Al₄PAs₂Sb in Amm2, No. 38 | HSE06 hybrid DFT | theoretical bandgap: 1.33 eV
ferroelectric LiNbO3 in R3c | HSE06@PBE | theoretical bandgap: 5.45 eV [experiment: band gap = 4.0 eV (approximate)]
WS2, sheet, two layers, turned 180°, S over a hollow | PBE+D3(BJ) | theoretical bandgap: 1.45 eV
ZrHfCN in P6̄m2, No. 187, superlattice with a 2 + 2 repeat | r2SCAN meta-GGA | theoretical bandgap: 0.00 eV
ordered MnSb₀.₅As₀.₅ in P6̄m2, No. 187, superlattice with a 1 + 1 repeat | DFT (PBEsol) | theoretical bandgap: 0.00 eV
SnPb₅Se₆ in C2/m, No. 12 | DFT (PBE) | theoretical bandgap: 0.16 eV
HfGeZr₂O₈ in P1, No. 1, superlattice with a 2 + 2 repeat | HSE06 hybrid DFT | theoretical bandgap: 5.24 eV
ordered Hf₀.₅Zr₀.₅Cl₄ in P1̄, No. 2, superlattice with a 2 + 2 repeat | r2SCAN+D3(BJ) | theoretical bandgap: 3.99 eV
HgPbSe₂ in P3m1, No. 156 | HSE06 hybrid DFT | theoretical bandgap: 0.79 eV
YScIn in P3m1, 4 + 4 superlattice | AM05 | theoretical bandgap: 0.00 eV
BaPbHfSnO6 in P4/mmm, 2 + 2 superlattice | HSE06@PBE | theoretical bandgap: 3.74 eV
ordered PdSi₀.₅Ge₀.₅ in Pmc2₁, No. 26, superlattice with a 1 + 1 repeat | rVV10 | theoretical bandgap: 0.00 eV
Ga₆As₄BiSb in Pmn2₁, No. 31, superlattice with a 2 + 2 repeat | HSE06 hybrid DFT (remark: doubtful: the step to a band edge, which was taken from another method's bands, may not hold here) | theoretical bandgap: 0.00 eV
AlW2 in Fmmm | DFT (PBEsol) | theoretical bandgap: 0.00 eV
ordered Cd₀.₅Zn₀.₅Te in I4̄2d, No. 122 | DFT (PBE) | theoretical bandgap: 1.00 eV
VCsI₃ in P6₃/mmc, No. 194 | PBEsol0 | theoretical bandgap: 3.99 eV
CsCl-type RbBr in Pm-3m | r2SCAN+SOC | theoretical bandgap: 4.79 eV [experiment: RbBr (Fm-3m): band gap = 7.7 eV (single crystal)]
fcc Ag | PBEsol+SOC | theoretical bandgap: 0.00 eV [experiment: band gap = 0 eV (a metal, no gap)]
MoS2, sheet, two layers, parallel, S over S | PBE+D3(BJ) | theoretical bandgap: 1.55 eV
BiSbSeTe₂, 2D sheet, parallel-stacked bilayer, Te on top of Se | HSE03 | theoretical bandgap: 0.73 eV
ordered GaTe₀.₅Se₀.₅, 2D sheet, parallel-stacked bilayer, Te on top of Ga | LDA+SOC | theoretical bandgap: 0.52 eV
ordered GeS₁.₅Se₀.₅ in P3m1, No. 156 | PBE0 (remark: doubtful: the step to a band edge, which was taken from another method's bands, may not hold here) | theoretical bandgap: 0.87 eV
SiGe in Pmma, 2 + 2 superlattice | HSE06 hybrid DFT | theoretical bandgap: 0.94 eV [experiment: Si0.5Ge0.5 (alloy, amorphous): optical gap = 1.43 eV (film, hydrogenated a-Si,Ge:H, about 50 at.% Ge, magnetron sputtered, Tauc plot)]
ordered PbSe₀.₅S₀.₅ in P4/nmm, No. 129, superlattice with a 2 + 2 repeat | DFT (PBE) | theoretical bandgap: 0.43 eV [experiment: PbSe0.5S0.5 (alloy, Fm-3m): band gap = 0.33 eV (300 K)]